Relaxed structures from a DFT study of Cu on Zn's site in ZnTe (F-43m)

They can include metastable forms and reference structures, such as a clean host or a free molecule. Learned potentials proposed many of the starting structures, and made any amorphous part.

A periodic cell (CuTe27Zn26, charge -1), relaxed in r2SCAN+rVV10:
54
Lattice="9.1221 0 -9.1221 0 9.1221 -9.1221 9.1221 9.1221 0" pbc="T T T"
Zn 12.13 12.142 -18.204
Zn 15.228 15.233 -18.203
Te 10.587 10.593 -16.775
Te 16.766 16.767 -16.765
Te 13.68 13.674 -16.731
Zn 12.133 9.172 -15.23
Zn 9.152 12.141 -15.234
Zn 15.195 12.172 -15.192
Zn 12.169 15.198 -15.2
Zn 18.204 15.236 -15.222
Zn 15.226 18.21 -15.227
Te 10.642 7.601 -13.695
Te 7.595 10.64 -13.694
Te 13.684 10.626 -13.682
Te 10.639 13.67 -13.691
Te 16.73 13.676 -13.678
Te 13.682 16.718 -13.683
Zn 12.16 6.095 -12.158
Zn 9.122 9.13 -12.174
Zn 6.089 12.169 -12.154
Zn 12.174 12.169 -12.171
Zn 15.2 15.198 -12.164
Zn 15.232 9.162 -12.134
Zn 18.21 12.138 -12.133
Zn 9.174 15.226 -12.14
Zn 12.144 18.213 -12.135
Te 10.643 4.55 -10.645
Te 7.599 7.601 -10.642
Te 13.694 7.597 -10.64
Te 4.552 10.645 -10.644
Te 10.642 10.64 -10.643
Te 16.773 10.591 -10.593
Te 7.604 13.696 -10.641
Te 13.683 13.677 -10.636
Te 10.601 16.764 -10.6
Zn 15.23 12.138 -9.162
Zn 12.143 15.238 -9.156
Zn 9.122 6.075 -9.122
Zn 6.069 9.13 -9.119
Zn 12.175 9.128 -9.121
Zn 9.124 12.183 -9.118
Te 7.595 4.549 -7.604
Te 4.55 7.601 -7.598
Te 10.642 7.597 -7.602
Te 7.602 10.64 -7.599
Te 13.691 10.642 -7.598
Te 10.643 13.698 -7.6
Zn 3.036 3.047 -6.084
Zn 6.09 6.097 -6.082
Zn 9.122 9.126 -6.066
Te 4.562 4.563 -4.56
Te 10.647 10.64 -4.55
Te 7.607 7.596 -4.544
Cu 0.002 0.001 0

A periodic cell (CuTe27Zn26, charge +1), relaxed in r2SCAN+rVV10:
54
Lattice="9.1221 0 -9.1221 0 9.1221 -9.1221 9.1221 9.1221 0" pbc="T T T"
Zn 15.22 15.227 -18.229
Te 10.59 10.579 -16.773
Te 16.773 16.735 -16.77
Te 13.68 13.677 -16.722
Zn 9.108 6.109 -15.213
Zn 12.139 9.172 -15.223
Zn 15.197 12.174 -15.195
Te 10.647 7.593 -13.69
Te 7.609 10.631 -13.692
Te 13.684 10.625 -13.682
Te 10.646 13.672 -13.689
Te 16.72 13.678 -13.68
Te 13.682 16.727 -13.684
Zn 6.081 6.098 -12.162
Zn 12.165 6.098 -12.161
Zn 9.129 9.129 -12.166
Zn 12.172 12.171 -12.169
Zn 15.227 9.163 -12.142
Zn 18.214 12.165 -12.139
Zn 9.148 15.222 -12.148
Te 10.641 4.545 -10.643
Te 7.601 7.598 -10.639
Te 13.692 7.59 -10.645
Te 4.552 10.634 -10.63
Te 10.645 10.635 -10.644
Te 16.772 10.58 -10.596
Te 7.602 13.672 -10.643
Te 13.683 13.679 -10.645
Te 10.596 16.735 -10.594
Zn 15.225 12.164 -9.155
Zn 12.135 3.045 -9.089
Zn 3.028 6.11 -9.13
Zn 9.121 6.087 -9.121
Zn 6.076 9.13 -9.112
Zn 12.168 9.127 -9.128
Zn 9.123 12.176 -9.118
Te 7.597 4.545 -7.604
Te 4.554 7.593 -7.593
Te 10.639 7.595 -7.604
Te 7.6 10.635 -7.596
Te 13.691 10.631 -7.613
Te 10.646 13.674 -7.597
Zn 6.109 0.01 -6.109
Zn 3.042 3.048 -6.08
Zn 9.148 3.043 -6.106
Zn 6.084 6.099 -6.076
Zn 12.164 6.096 -6.081
Zn 9.116 9.126 -6.073
Te 4.561 4.546 -4.559
Te 10.633 10.631 -4.552
Te 7.603 7.588 -4.548
Zn 3.016 0.013 -3.011
Zn 6.083 3.048 -3.038
Cu 0 0.001 -0.001

A periodic cell (CuTe27Zn26, charge +1, net moment 2 μB), relaxed in r2SCAN+rVV10:
54
Lattice="9.1221 0 -9.1221 0 9.1221 -9.1221 9.1221 9.1221 0" pbc="T T T"
Zn 12.147 12.149 -18.227
Te 10.602 10.573 -16.764
Te 16.753 16.763 -16.76
Te 13.682 13.675 -16.724
Zn 9.117 6.116 -15.209
Zn 12.154 9.156 -15.211
Zn 9.14 12.149 -15.22
Zn 15.203 12.169 -15.204
Te 10.648 7.599 -13.684
Te 7.604 10.639 -13.685
Te 13.684 10.636 -13.681
Te 10.642 13.674 -13.684
Te 16.723 13.675 -13.682
Te 13.682 16.715 -13.683
Zn 6.085 6.091 -12.157
Zn 12.163 6.085 -12.16
Zn 9.125 9.128 -12.162
Zn 15.21 9.147 -12.156
Zn 12.162 12.168 -12.163
Zn 9.115 3.028 -12.142
Te 10.638 4.544 -10.635
Te 7.602 7.599 -10.641
Te 13.683 7.595 -10.646
Te 4.562 10.639 -10.639
Te 10.643 10.636 -10.643
Te 16.757 10.57 -10.608
Te 7.608 13.69 -10.636
Te 13.682 13.675 -10.642
Te 10.606 16.764 -10.613
Zn 6.1 3.028 -9.126
Zn 3.032 6.116 -9.121
Zn 9.122 6.087 -9.121
Zn 15.213 6.11 -9.114
Cu 0.001 9.122 -9.12
Zn 6.082 9.128 -9.117
Zn 12.163 9.125 -9.124
Zn 9.122 12.17 -9.121
Te 7.607 4.544 -7.606
Te 4.561 7.599 -7.594
Te 10.641 7.596 -7.602
Te 7.601 10.636 -7.599
Te 13.68 10.637 -7.604
Te 10.635 13.691 -7.607
Zn 6.091 0.007 -6.086
Zn 3.039 3.056 -6.081
Zn 6.084 6.085 -6.079
Zn 12.162 6.088 -6.083
Zn 9.12 9.125 -6.079
Te 4.561 4.552 -4.56
Te 7.597 7.595 -4.558
Te 10.64 10.638 -4.561
Zn 3.037 0.008 -3.029
Zn 6.088 3.055 -3.035
Zn 9.134 6.109 -3.032

A periodic cell (CuTe27Zn26, net moment 1 μB), relaxed in r2SCAN+rVV10:
54
Lattice="9.1221 0 -9.1221 0 9.1221 -9.1221 9.1221 9.1221 0" pbc="T T T"
Zn 12.137 12.161 -18.202
Zn 15.228 15.231 -18.213
Te 10.593 10.588 -16.771
Te 16.774 16.751 -16.762
Te 13.686 13.683 -16.721
Zn 9.104 6.112 -15.211
Zn 6.111 9.123 -15.225
Zn 12.141 9.176 -15.22
Zn 9.156 12.157 -15.227
Zn 15.203 12.175 -15.19
Te 10.648 7.603 -13.687
Te 7.608 10.643 -13.689
Te 13.689 10.631 -13.677
Te 10.645 13.679 -13.683
Te 16.729 13.683 -13.675
Te 13.686 16.73 -13.679
Zn 6.082 6.09 -12.159
Zn 12.168 6.102 -12.153
Zn 9.128 9.132 -12.166
Zn 6.089 12.174 -12.151
Zn 12.175 12.173 -12.164
Zn 9.096 3.038 -12.131
Zn 3.022 9.125 -12.129
Zn 15.235 9.169 -12.133
Zn 9.162 15.228 -12.139
Te 10.647 4.553 -10.638
Te 7.603 7.603 -10.639
Te 13.7 7.6 -10.637
Te 4.554 10.644 -10.629
Te 10.646 10.641 -10.64
Te 16.776 10.595 -10.59
Te 7.609 13.686 -10.637
Te 13.686 13.683 -10.636
Te 10.604 16.752 -10.59
Cu 9.122 0.004 -9.122
Zn 6.11 3.038 -9.149
Zn 3.03 6.113 -9.133
Zn 9.122 6.084 -9.119
Zn 6.077 9.131 -9.112
Zn 12.172 9.129 -9.121
Zn 9.127 12.178 -9.113
Te 7.602 4.552 -7.596
Te 4.555 7.604 -7.591
Te 10.641 7.601 -7.6
Te 7.604 10.64 -7.594
Te 13.694 10.641 -7.604
Te 10.648 13.687 -7.593
Zn 3.045 3.05 -6.077
Zn 6.09 6.103 -6.074
Zn 12.168 6.092 -6.076
Zn 9.122 9.128 -6.066
Te 4.566 4.559 -4.554
Te 7.608 7.597 -4.541
Te 10.642 10.642 -4.546

A periodic cell (CuTe64Zn63, charge -1), relaxed in r2SCAN+rVV10:
128
Lattice="-12.1628 0 12.1628 0 12.1628 12.1628 -12.1628 12.1628 0" pbc="T T T"
Te -13.683 13.68 4.546
Te -4.562 4.56 4.562
Te -7.602 7.601 4.561
Te -10.646 10.645 4.55
Zn -6.082 0.001 6.082
Zn -12.167 6.082 6.084
Zn -6.081 6.087 6.082
Zn -9.132 9.135 6.07
Zn -12.166 12.167 6.062
Zn -15.195 15.197 6.069
Te -7.601 4.56 7.602
Te -10.637 7.6 7.602
Te -4.561 7.601 7.603
Te -13.684 10.64 7.596
Te -7.601 10.636 7.601
Te -16.724 13.687 7.603
Te -10.643 13.682 7.597
Te -13.687 16.722 7.601
Zn -9.132 6.071 9.131
Zn -12.167 9.12 9.118
Zn -6.071 9.134 9.132
Zn -15.207 12.16 9.119
Zn -9.119 12.168 9.118
Zn -18.257 15.196 9.133
Zn -12.159 15.209 9.118
Zn -15.194 18.257 9.131
Te -10.646 4.546 10.645
Te -13.684 7.595 10.642
Te -7.602 7.599 10.637
Te -16.729 10.64 10.642
Te -10.641 10.639 10.641
Te -4.549 10.645 10.645
Te -19.779 13.679 10.647
Te -13.685 13.683 10.641
Te -7.597 13.681 10.642
Te -16.725 16.722 10.638
Te -10.642 16.728 10.642
Te -13.68 19.773 10.644
Zn -18.243 6.083 12.16
Zn -12.165 6.064 12.163
Zn -6.084 6.082 12.166
Zn -15.207 9.12 12.159
Zn -9.12 9.119 12.166
Zn -18.263 12.167 12.162
Zn -12.163 12.165 12.163
Zn -6.064 12.165 12.164
Zn -21.321 15.176 12.2
Zn -15.207 15.209 12.167
Zn -9.119 15.208 12.158
Zn -12.162 18.266 12.164
Zn -15.176 21.315 12.197
Cu -12.162 24.322 12.163
Te -22.85 13.638 13.637
Te -13.647 22.842 13.644
Te -13.683 4.544 13.68
Te -16.724 7.601 13.689
Te -10.643 7.594 13.684
Te -19.777 10.647 13.68
Te -13.685 10.639 13.685
Te -7.597 10.639 13.684
Te -16.728 13.682 13.684
Te -10.64 13.683 13.685
Te -4.548 13.68 13.68
Te -19.765 16.72 13.677
Te -13.684 16.727 13.684
Te -7.601 16.722 13.688
Te -16.725 19.761 13.677
Te -10.645 19.776 13.683
Zn -15.195 6.071 15.193
Zn -18.257 9.136 15.194
Zn -12.159 9.12 15.206
Zn -21.319 12.206 15.172
Zn -15.207 12.168 15.207
Zn -9.119 12.16 15.207
Zn -24.292 15.173 15.168
Zn -18.252 15.207 15.207
Zn -12.167 15.208 15.208
Zn -6.07 15.197 15.194
Zn -21.284 18.236 15.205
Zn -15.207 18.252 15.207
Zn -9.132 18.258 15.194
Zn -18.238 21.282 15.206
Zn -12.201 21.319 15.177
Zn -15.177 24.291 15.173
Te -13.688 7.599 16.724
Te -16.724 10.636 16.725
Te -10.642 10.639 16.73
Te -19.765 13.674 16.724
Te -13.683 13.68 16.73
Te -7.602 13.687 16.724
Te -22.813 16.718 16.721
Te -16.723 16.72 16.724
Te -10.638 16.722 16.725
Te -19.766 19.761 16.723
Te -13.677 19.761 16.725
Te -16.726 22.808 16.725
Zn -12.159 6.081 18.241
Zn -18.245 12.169 18.244
Zn -21.283 15.207 18.235
Zn -18.244 18.244 18.244
Zn -15.207 21.282 18.237
Zn -15.194 9.134 18.256
Zn -12.162 12.164 18.266
Zn -15.206 15.206 18.252
Zn -9.132 15.197 18.256
Zn -21.282 21.282 18.25
Te -13.678 10.639 19.779
Te -16.723 13.672 19.765
Te -10.643 13.68 19.779
Te -19.765 16.719 19.765
Te -13.676 16.72 19.765
Te -22.812 19.761 19.764
Te -16.723 19.761 19.766
Te -19.763 22.808 19.763
Zn -15.17 12.199 21.315
Zn -18.236 15.206 21.281
Zn -12.201 15.172 21.318
Zn -15.206 18.236 21.282
Zn -21.281 18.251 21.281
Zn -24.283 21.313 21.315
Zn -18.251 21.282 21.282
Zn -21.312 24.292 21.315
Te -16.725 16.721 22.812
Te -19.763 19.761 22.811
Te -22.841 22.843 22.844
Te -13.639 13.636 22.85
Zn -15.173 15.172 24.285
Zn -21.311 21.318 24.291

A periodic cell (CuTe64Zn63, charge +1, net moment 2 μB), relaxed in r2SCAN+rVV10:
128
Lattice="-12.1628 0 12.1628 0 12.1628 12.1628 -12.1628 12.1628 0" pbc="T T T"
Zn -3.036 0 3.038
Zn -6.082 3.045 3.038
Zn -9.122 6.09 3.041
Zn -12.174 9.154 3.034
Te -4.56 4.557 4.561
Te -7.6 7.603 4.562
Te -10.639 10.646 4.561
Te -13.678 13.679 4.56
Zn -6.081 0.012 6.082
Zn -9.125 3.045 6.082
Zn -3.039 3.045 6.081
Zn -12.161 6.086 6.085
Zn -6.082 6.086 6.081
Zn -15.2 9.127 6.089
Zn -9.12 9.129 6.081
Zn -12.158 12.166 6.084
Zn -6.081 12.164 6.082
Zn -9.118 15.204 6.087
Te -7.602 4.557 7.603
Te -10.641 7.603 7.605
Te -4.562 7.603 7.601
Te -13.68 10.642 7.605
Te -7.603 10.643 7.602
Te -16.72 13.681 7.606
Te -10.639 13.681 7.604
Te -13.679 16.72 7.605
Zn -9.125 0 9.126
Zn -6.082 3.045 9.124
Zn -15.201 6.086 9.125
Zn -9.125 6.08 9.124
Zn -3.041 6.09 9.121
Zn -18.237 9.127 9.127
Zn -12.162 9.128 9.126
Zn -6.082 9.129 9.12
Zn -15.199 12.165 9.126
Zn -9.122 12.166 9.123
Zn -12.159 15.203 9.125
Zn -6.083 15.203 9.122
Zn -9.123 18.246 9.128
Te -10.647 4.543 10.647
Te -13.682 7.602 10.644
Te -7.605 7.602 10.643
Te -16.72 10.643 10.646
Te -10.643 10.643 10.643
Te -4.561 10.648 10.638
Te -19.766 13.677 10.648
Te -13.681 13.681 10.645
Te -7.602 13.681 10.641
Te -16.721 16.72 10.646
Te -10.645 16.722 10.647
Te -13.682 19.773 10.642
Cu -12.164 0.011 12.161
Zn -18.241 6.086 12.166
Zn -12.163 6.084 12.162
Zn -6.084 6.086 12.16
Zn -15.2 9.128 12.163
Zn -9.126 9.129 12.163
Zn -21.293 9.154 12.155
Zn -3.03 9.157 12.171
Zn -18.241 12.166 12.168
Zn -12.162 12.167 12.164
Zn -6.083 12.168 12.16
Zn -21.302 15.182 12.18
Zn -15.2 15.203 12.167
Zn -9.122 15.204 12.162
Zn -12.16 18.257 12.165
Te -13.678 4.544 13.679
Te -16.721 7.603 13.684
Te -10.643 7.601 13.682
Te -19.765 10.647 13.687
Te -13.683 10.643 13.683
Te -7.604 10.644 13.681
Te -22.829 13.613 13.66
Te -16.721 13.681 13.687
Te -10.643 13.682 13.683
Te -4.556 13.68 13.681
Te -19.766 16.715 13.691
Te -13.678 16.721 13.681
Te -7.603 16.722 13.681
Te -16.72 19.766 13.688
Te -10.639 19.775 13.687
Te -13.652 22.853 13.658
Zn -15.202 6.08 15.201
Zn -9.124 6.089 15.202
Zn -18.244 9.129 15.205
Zn -12.162 9.129 15.201
Zn -6.087 9.129 15.2
Zn -21.284 12.189 15.206
Zn -15.202 12.166 15.204
Zn -9.125 12.166 15.201
Zn -24.307 15.183 15.186
Zn -18.238 15.204 15.207
Zn -12.164 15.204 15.204
Zn -15.198 18.246 15.202
Te -13.683 7.602 16.721
Te -16.723 10.643 16.723
Te -10.645 10.643 16.723
Te -19.756 13.684 16.732
Te -13.685 13.681 16.724
Te -7.604 13.681 16.722
Te -22.798 16.715 16.723
Te -16.722 16.725 16.726
Te -10.645 16.722 16.723
Te -19.762 19.761 16.727
Te -13.686 19.765 16.724
Te -16.725 22.796 16.728
Zn -12.165 6.086 18.242
Zn -15.206 9.129 18.243
Zn -9.125 9.129 18.239
Zn -12.165 12.168 18.244
Zn -15.204 15.204 18.243
Zn -18.242 18.249 18.247
Te -13.687 10.647 19.764
Te -16.731 13.682 19.757
Te -10.645 13.681 19.77
Te -19.762 16.726 19.767
Te -13.689 16.718 19.766
Te -22.802 19.766 19.769
Te -16.723 19.761 19.766
Te -19.76 22.796 19.763
Zn -12.152 9.158 21.295
Zn -15.203 12.191 21.284
Zn -12.183 15.185 21.301
Te -13.66 13.621 22.831
Te -16.723 16.718 22.8
Te -19.765 19.765 22.803
Te -22.829 22.852 22.838
Zn -15.189 15.186 24.308

A periodic cell (CuTe64Zn63, net moment 1 μB), relaxed in r2SCAN+rVV10:
128
Lattice="-12.1628 0 12.1628 0 12.1628 12.1628 -12.1628 12.1628 0" pbc="T T T"
Zn -6.074 3.042 3.033
Zn -9.126 6.091 3.038
Te -4.56 4.559 4.561
Te -7.601 7.599 4.562
Te -10.639 10.645 4.556
Te -13.674 13.682 4.551
Zn -6.081 0.007 6.082
Zn -9.13 3.042 6.089
Zn -3.033 3.042 6.074
Zn -12.162 6.087 6.083
Zn -6.081 6.088 6.083
Zn -15.2 9.126 6.082
Zn -9.124 9.132 6.075
Zn -12.158 12.165 6.072
Te -7.602 4.559 7.603
Te -10.639 7.602 7.603
Te -4.56 7.599 7.602
Te -13.68 10.642 7.602
Te -7.601 10.64 7.602
Te -16.721 13.683 7.605
Te -10.64 13.683 7.599
Te -13.683 16.721 7.603
Zn -6.089 3.042 9.13
Zn -15.205 6.083 9.12
Zn -9.126 6.082 9.127
Zn -3.037 6.09 9.126
Zn -18.244 9.126 9.126
Zn -12.163 9.124 9.123
Zn -6.074 9.131 9.124
Zn -15.201 12.163 9.125
Zn -9.12 12.168 9.119
Zn -12.158 15.206 9.121
Te -10.646 4.556 10.646
Te -13.685 7.6 10.641
Te -7.602 7.602 10.64
Te -16.724 10.643 10.646
Te -10.641 10.642 10.642
Te -4.554 10.644 10.639
Te -13.682 13.684 10.644
Te -7.598 13.682 10.641
Te -16.722 16.721 10.643
Te -10.643 16.724 10.644
Te -13.683 19.765 10.643
Te -19.775 13.682 10.653
Cu -12.162 0.008 12.162
Zn -18.243 6.087 12.164
Zn -12.164 6.082 12.163
Zn -6.083 6.087 12.162
Zn -15.203 9.124 12.163
Zn -9.123 9.123 12.163
Zn -18.253 12.165 12.169
Zn -12.162 12.166 12.163
Zn -6.071 12.164 12.157
Zn -21.313 15.198 12.195
Zn -15.204 15.206 12.168
Zn -9.12 15.206 12.159
Zn -12.161 18.258 12.165
Zn -15.187 21.305 12.178
Te -22.843 13.643 13.648
Te -13.635 22.818 13.635
Te -13.68 4.555 13.679
Te -16.723 7.602 13.687
Te -10.641 7.599 13.685
Te -19.77 10.645 13.687
Te -13.684 10.642 13.685
Te -7.602 10.642 13.68
Te -16.726 13.683 13.686
Te -10.643 13.684 13.683
Te -4.548 13.683 13.674
Te -19.762 16.723 13.684
Te -13.681 16.724 13.683
Te -7.603 16.721 13.684
Te -16.723 19.761 13.682
Te -10.642 19.77 13.684
Zn -15.199 6.081 15.2
Zn -9.12 6.084 15.206
Zn -18.25 9.132 15.202
Zn -12.163 9.123 15.203
Zn -6.081 9.126 15.199
Zn -21.307 12.203 15.184
Zn -15.206 12.168 15.207
Zn -9.124 12.162 15.201
Zn -24.295 15.198 15.178
Zn -18.247 15.207 15.208
Zn -12.167 15.206 15.206
Zn -15.203 18.247 15.205
Zn -12.18 21.308 15.191
Zn -15.17 24.318 15.17
Te -13.686 7.602 16.724
Te -16.723 10.639 16.725
Te -10.646 10.642 16.725
Te -19.762 13.678 16.726
Te -13.684 13.682 16.728
Te -7.604 13.683 16.721
Te -22.804 16.724 16.727
Te -16.723 16.723 16.725
Te -10.642 16.722 16.723
Te -19.762 19.767 16.726
Te -13.682 19.762 16.725
Te -16.716 22.804 16.716
Zn -12.164 6.086 18.242
Zn -9.126 9.126 18.245
Zn -18.244 12.168 18.244
Zn -21.281 15.207 18.241
Zn -15.207 15.206 18.248
Zn -18.243 18.249 18.245
Zn -15.2 9.131 18.251
Zn -12.167 12.164 18.256
Te -13.685 10.643 19.772
Te -16.725 13.677 19.763
Te -10.652 13.683 19.778
Te -19.763 16.723 19.765
Te -13.682 16.724 19.762
Te -22.807 19.762 19.765
Te -16.725 19.767 19.764
Te -19.772 22.804 19.773
Zn -15.181 12.199 21.305
Zn -18.24 15.206 21.281
Zn -12.195 15.197 21.312
Zn -21.284 18.247 21.284
Zn -24.309 21.304 21.299
Zn -21.317 24.319 21.319
Te -13.645 13.64 22.842
Te -16.726 16.724 22.806
Te -19.764 19.761 22.805
Te -22.854 22.817 22.851
Zn -15.176 15.197 24.292
Zn -21.298 21.308 24.31

A periodic cell (CuTe27Zn26, charge +1, net moment 2 μB), relaxed in HSE06:
54
Lattice="9.1221 0 -9.1221 0 9.1221 -9.1221 9.1221 9.1221 0" pbc="T T T"
Cu 9.125 9.125 -18.238
Zn 12.154 12.151 -18.232
Te 10.627 10.567 -16.742
Te 13.684 13.676 -16.722
Te 16.725 16.77 -16.741
Zn 9.124 6.116 -15.208
Zn 12.17 9.141 -15.194
Zn 9.136 12.149 -15.214
Te 10.643 7.599 -13.676
Te 7.606 10.637 -13.678
Te 13.684 10.651 -13.681
Te 10.643 13.677 -13.681
Te 16.723 13.675 -13.682
Te 13.682 16.703 -13.683
Zn 6.089 6.09 -12.154
Zn 12.163 6.084 -12.161
Zn 9.124 9.13 -12.156
Zn 15.191 9.129 -12.175
Zn 12.156 12.169 -12.159
Te 10.638 4.545 -10.635
Te 7.604 7.596 -10.64
Te 13.675 7.595 -10.643
Te 4.567 10.636 -10.637
Te 10.639 10.639 -10.64
Te 16.736 10.559 -10.631
Te 7.603 13.683 -10.64
Te 13.682 13.675 -10.642
Te 10.626 16.772 -10.638
Zn 6.095 3.027 -9.114
Zn 3.033 6.116 -9.113
Zn 9.123 6.09 -9.121
Zn 15.209 6.109 -9.122
Zn 6.089 9.129 -9.119
Zn 12.156 9.126 -9.124
Zn 9.121 12.171 -9.122
Te 7.609 4.545 -7.604
Te 4.568 7.6 -7.599
Te 10.64 7.595 -7.602
Te 7.604 10.639 -7.603
Te 13.674 10.633 -7.605
Te 10.637 13.684 -7.604
Zn 6.074 0.023 -6.068
Zn 3.042 3.057 -6.079
Zn 6.083 6.084 -6.079
Zn 12.158 6.087 -6.086
Zn 9.12 9.126 -6.086
Zn 6.086 12.17 -6.086
Te 4.561 4.554 -4.56
Te 7.601 7.595 -4.567
Te 10.639 10.634 -4.569
Zn 3.054 0.025 -3.047
Zn 0.003 3.027 -3.026
Zn 6.085 3.055 -3.037
Zn 9.125 6.108 -3.036

A periodic cell (CuTe27Zn26, net moment 1 μB), relaxed in HSE06:
54
Lattice="9.1221 0 -9.1221 0 9.1221 -9.1221 9.1221 9.1221 0" pbc="T T T"
Zn 12.143 12.167 -18.209
Zn 15.219 15.222 -18.228
Te 10.607 10.604 -16.754
Te 16.768 16.726 -16.756
Te 13.687 13.684 -16.715
Zn 9.119 6.103 -15.202
Zn 12.147 9.168 -15.216
Zn 9.152 12.166 -15.221
Zn 15.203 12.171 -15.191
Te 10.651 7.603 -13.68
Te 7.612 10.643 -13.682
Te 13.687 10.637 -13.678
Te 10.651 13.682 -13.681
Te 16.724 13.685 -13.679
Te 13.685 16.73 -13.679
Zn 6.086 6.094 -12.156
Zn 12.169 6.099 -12.154
Zn 9.131 9.129 -12.161
Zn 12.173 12.17 -12.163
Zn 9.101 3.047 -12.136
Zn 15.228 9.164 -12.139
Zn 9.143 15.219 -12.149
Te 10.646 4.559 -10.638
Te 7.605 7.605 -10.636
Te 13.693 7.603 -10.64
Te 4.561 10.644 -10.628
Te 10.647 10.643 -10.64
Te 16.763 10.607 -10.605
Te 7.607 13.678 -10.637
Te 13.684 13.686 -10.641
Te 10.609 16.726 -10.598
Cu 9.124 0.008 -9.12
Zn 6.106 3.046 -9.143
Zn 3.038 6.103 -9.12
Zn 9.124 6.087 -9.118
Zn 6.082 9.13 -9.109
Zn 12.169 9.127 -9.123
Zn 9.128 12.171 -9.114
Te 7.603 4.558 -7.597
Te 4.562 7.603 -7.589
Te 10.643 7.603 -7.6
Te 7.604 10.643 -7.593
Te 13.69 10.641 -7.606
Te 10.648 13.677 -7.593
Zn 6.112 0.015 -6.101
Zn 3.048 3.051 -6.073
Zn 6.089 6.099 -6.072
Zn 12.165 6.093 -6.079
Zn 9.121 9.127 -6.071
Te 4.565 4.56 -4.555
Te 10.637 10.642 -4.552
Te 7.605 7.601 -4.548
Zn 3.021 0.016 -3.008
Zn 6.086 3.053 -3.034

A periodic cell (CuTe27Zn26, charge -1), relaxed in HSE06:
54
Lattice="9.1221 0 -9.1221 0 9.1221 -9.1221 9.1221 9.1221 0" pbc="T T T"
Zn 12.133 12.143 -18.206
Zn 15.228 15.231 -18.205
Te 10.599 10.602 -16.769
Te 13.682 13.676 -16.729
Te 16.748 16.753 -16.748
Zn 12.133 9.17 -15.23
Zn 9.155 12.14 -15.233
Zn 15.197 12.172 -15.193
Zn 12.168 15.198 -15.198
Zn 18.206 15.233 -15.222
Zn 15.223 18.215 -15.223
Te 10.641 7.599 -13.691
Te 7.596 10.643 -13.691
Te 13.684 10.628 -13.682
Te 10.636 13.673 -13.688
Te 16.728 13.677 -13.68
Te 13.682 16.718 -13.683
Zn 12.159 6.096 -12.156
Zn 9.121 9.13 -12.173
Zn 6.087 12.167 -12.155
Zn 12.172 12.17 -12.171
Zn 15.2 15.199 -12.165
Zn 15.234 9.164 -12.133
Zn 18.209 12.14 -12.134
Zn 9.169 15.229 -12.138
Zn 12.146 18.216 -12.14
Te 10.642 4.551 -10.646
Te 7.6 7.599 -10.643
Te 13.693 7.599 -10.64
Te 4.552 10.642 -10.643
Te 10.642 10.641 -10.643
Te 16.763 10.605 -10.601
Te 7.603 13.69 -10.644
Te 13.684 13.677 -10.638
Te 10.621 16.755 -10.615
Zn 15.229 12.141 -9.158
Zn 12.143 15.233 -9.155
Zn 9.122 6.075 -9.122
Zn 6.071 9.13 -9.12
Zn 12.173 9.128 -9.12
Zn 9.124 12.181 -9.118
Cu 9.122 18.236 -9.123
Te 7.598 4.551 -7.601
Te 4.551 7.602 -7.601
Te 10.641 7.597 -7.601
Te 7.603 10.64 -7.599
Te 13.689 10.642 -7.599
Te 10.643 13.692 -7.598
Zn 3.038 3.046 -6.083
Zn 6.088 6.097 -6.084
Zn 9.124 9.128 -6.066
Te 4.562 4.562 -4.56
Te 10.647 10.643 -4.552
Te 7.606 7.595 -4.55

A periodic cell (CuTe27Zn26, charge +1), relaxed in HSE06:
54
Lattice="9.1221 0 -9.1221 0 9.1221 -9.1221 9.1221 9.1221 0" pbc="T T T"
Te 10.598 10.585 -16.765
Te 16.767 16.717 -16.763
Te 13.683 13.68 -16.719
Zn 9.117 6.102 -15.209
Zn 12.142 9.168 -15.22
Zn 15.198 12.171 -15.197
Te 10.648 7.593 -13.687
Te 7.614 10.632 -13.69
Te 13.684 10.629 -13.682
Te 10.647 13.678 -13.684
Te 16.717 13.681 -13.683
Te 13.682 16.728 -13.684
Zn 6.083 6.101 -12.159
Zn 12.166 6.096 -12.161
Zn 9.131 9.128 -12.163
Zn 12.169 12.17 -12.168
Zn 9.135 15.219 -12.152
Zn 9.093 3.05 -12.141
Zn 15.225 9.163 -12.145
Te 10.64 4.547 -10.642
Te 7.603 7.6 -10.64
Te 13.69 7.593 -10.646
Te 4.552 10.632 -10.627
Te 10.645 10.637 -10.645
Te 16.763 10.589 -10.604
Te 7.602 13.665 -10.643
Te 13.681 13.681 -10.649
Te 10.603 16.718 -10.6
Zn 6.102 3.05 -9.151
Zn 12.138 3.05 -9.09
Zn 3.032 6.103 -9.122
Zn 9.121 6.089 -9.121
Zn 15.217 6.1 -9.116
Zn 6.08 9.128 -9.111
Zn 12.165 9.126 -9.13
Zn 9.124 12.168 -9.119
Te 7.601 4.547 -7.603
Te 4.556 7.594 -7.594
Te 10.639 7.598 -7.604
Te 7.599 10.637 -7.597
Te 13.69 10.631 -7.616
Te 10.645 13.666 -7.597
Zn 6.111 0.019 -6.108
Zn 3.044 3.047 -6.078
Zn 9.151 3.048 -6.104
Zn 6.082 6.097 -6.078
Zn 12.162 6.098 -6.083
Zn 9.114 9.125 -6.076
Te 4.562 4.544 -4.559
Te 7.599 7.589 -4.553
Te 10.629 10.632 -4.553
Zn 3.014 0.021 -3.011
Zn 6.082 3.046 -3.039
Cu 9.12 9.122 -0.002
